C20H12FeN8Pd (P-1): theory against experiment

Volume: calculated: r²SCAN+rVV10 10.75 Å³/atom | experiment: 11.15 Å³/atom (200 K, diffraction)